First-principles data

AgCNS [Pnnm] (+0.75% biaxial strain in the (001) plane) was studied in HSE06, where its computed energy gap equals 3.40 eV. Experiment gives AgCNS (C2/c) a band gap of 3.4 eV (powder, nanostructure, diffuse reflectance).